Computed values

r2SCAN meta-GGA predicts that Zn<sub>2</sub>HgP<sub>6</sub>F<sub>6</sub> (space group C2/m, No. 12) (remark: doubtful) has a hole mass (harmonic mean over directions) of 2.632 m_e.

DFT-LDA predicts that Nb<sub>2</sub>MnFeIr<sub>2</sub>Al<sub>2</sub> (space group P-4m2, No. 115) ((001) plane strained biaxially by +1.5%) has a magnetic moment of 0.1 μB per atom.

DFT-LDA gives PbSn2HgSe4 (space group Cmmm) a density of states within about 0.2 eV of the Fermi level of 0.158 states/eV per atom.

BLYP gives PdCu (space group R-3m) (at 6 GPa) a density of states within about 0.2 eV of the Fermi level of 0.488 states/eV per atom and a mean Fermi velocity of 6.003 10⁵ m/s.

r²SCAN+rVV10 predicts that digallium pentatelluride (Ga<sub>2</sub>Te<sub>5</sub>) (space group Cmc2<sub>1</sub>, No. 36) has an electron effective mass of 0.30 electron masses.

HSE06@PBE gives MgZn<sub>3</sub>O<sub>4</sub> (space group Pm, No. 6) (+1.5% strain along [001], no Poisson relaxation) a calculated band gap of 3.1 eV. Experimentally, Mg0.25Zn0.75O (alloy, wurtzite, P63mc) has a band gap of 3.8 eV (film, 300 K, optical absorption).

DFT (PBEsol) gives FrCrF<sub>6</sub> (space group R-3m, No. 166) (FM state) a spin polarisation near the Fermi level of 99.52 % and a largest spin moment on one atom of 0.980 μB.

r2SCAN meta-GGA gives MgCdBeSnS<sub>4</sub> (space group I-4, No. 82) an electron effective mass of 0.49 electron masses.

r²SCAN+SOC predicts that tetragonal yttrium disilicide has a formation energy of -0.6 eV per atom.

optPBE-vdW predicts that CaV<sub>2</sub>O<sub>4</sub> (space group Cmcm, No. 63) (remark: not the ground state; doubtful) has a density of states within about 0.4 eV of the Fermi level of 0.498 states/eV per atom.

HSE03+SOC predicts that Cs<sub>2</sub>NaZnF<sub>6</sub> (space group Fm-3m, No. 225) ((111) in-plane biaxial strain of +1%, no out-of-plane cell relaxation) (remark: doubtful: the average over energy may be far from the value at the Fermi level itself, and can even change the other way) has a density of states within about 0.2 eV of the Fermi level of 0.879 states/eV per atom.

r2SCAN meta-GGA gives m-zirconium(IV) oxide (-3% strain applied along the [001] axis) a longest distance from O to its first shell of neighbours of 2.232 Å and a mean transverse strain of 0.521 %.

PET-MAD-S 1.6 (machine-learned potential) gives Ti6N6TeS2 (space group P-31m) a lowest optical phonon at the zone centre (negative if imaginary) of -127.5 cm⁻¹.

HSE06@PBE gives MgZnSSe (space group R3m, No. 160) ((10-10) plane strained biaxially by +1%) a calculated smallest direct gap of 2.865 eV.

r2SCAN meta-GGA gives Cs5CoSO2 (space group P4/mmm) a magnetic moment of 0.2 μB per atom.

r2SCAN meta-GGA gives FeHgO (space group C2/m, No. 12) (NM calculation) a volume of 17 Å³ per atom.

MACE-MPA-0 (machine-learned potential) predicts that Sr<sub>2</sub>Pt<sub>4</sub>Si<sub>3</sub> (space group I-4m2, No. 119) ((100) plane strained biaxially by -1%) has an energy relative to the unstrained cell of 2.219 meV/atom and a mean in-plane stress, positive in tension of -1.823 GPa.

rVV10 predicts that ZnPbGe<sub>4</sub>N<sub>2</sub> (space group P-6m2, No. 187) has a formation energy of 0.3 eV per atom.

PBEsol+DMFT gives molybdenum (Mo) (space group Im-3m, No. 229) ((111) plane strained biaxially by -0.75%) a largest lasting moment of a d shell in the paramagnet of 0.000 μB, a largest instantaneous moment of a d shell of 1.748 μB and a mass enhancement of the quasiparticles of 1.100.

r2SCAN meta-GGA gives Ti<sub>8</sub>Ge (space group I4/mmm, No. 139) (+2% strain applied along the [110] axis) a density of states within about 0.2 eV of the Fermi level of 1.157 states/eV per atom, an energy relative to the unstrained cell of 1.589 meV/atom and a uniaxial stress, positive in tension of 1.558 GPa.

DFT (PBEsol) predicts that Mg<sub>2</sub>HgZn<sub>2</sub>Te<sub>5</sub> (space group R3m, No. 160) has a hole mass (harmonic mean over directions) of 0.185 m_e.

DFT (PBEsol) gives TaW<sub>4</sub>MoAs<sub>6</sub> (space group P3m1, No. 156) (+1.6% strain applied along the [0001] axis) a density of states within about 0.4 eV of the Fermi level of 0.935 states/eV per atom, an energy relative to the unstrained cell of 3.502 meV/atom and a uniaxial stress, positive in tension of 4.490 GPa.

HSE06 hybrid DFT gives Nb3MoN2 (space group P3m1) (remark: without LO-TO splitting) a highest zone-center phonon of 557 cm⁻¹.

PET-OMat-S (machine-learned potential) predicts that ZrVCu<sub>2</sub>Ge<sub>4</sub> (space group P4mm, No. 99) (remark: without LO-TO splitting) has a highest zone-center phonon of 253 cm⁻¹.

r2SCAN meta-GGA predicts that Fe<sub>4</sub>Pt<sub>5</sub>Ni (space group P4/mmm, No. 123) (3 GPa) has a volume of 14 Å³ per atom.

DFT (PBEsol) gives Ag<sub>2</sub>SiS<sub>3</sub> (space group P2<sub>1</sub>/c, No. 14) ((001) plane strained biaxially by +3%) a calculated smallest direct gap of 1.414 eV.

DFT (PBEsol) gives TaCu (space group Pm-3m) a volume of 15 Å³ per atom.

HSE06+D3 gives AsSeBr (space group P3m1) a volume of 26 Å³ per atom.

HSE06 hybrid DFT predicts that Ba<sub>2</sub>AgAu<sub>4</sub>Sb<sub>3</sub> (space group P-4m2, No. 115) (+2.25% strain applied along the [110] axis) has a calculated band gap of 0.0 eV.

MACE-MPA-0 (machine-learned potential) predicts that WIr<sub>5</sub>Pd<sub>2</sub> (space group Fmmm, No. 69) (remark: without LO-TO splitting) has a highest zone-center phonon of 199 cm⁻¹.

DFT (PBEsol) predicts that vanadium(II) oxide (VO) (space group R-3m, No. 166) (relaxed from R-3m) has a density of states within about 0.4 eV of the Fermi level of 0.669 states/eV per atom.

DFT-LDA gives RbLiHgTe<sub>2</sub> (space group I-4m2, No. 119) (in the unit cell of CsLiHgTe<sub>2</sub>) a shear modulus (Hill average) of 9.64 GPa, a Young's modulus (Hill average) of 24.80 GPa, an elastic constant C11 of 47.00 GPa, an elastic constant C12 of 5.06 GPa and an elastic constant C13 of 10.39 GPa.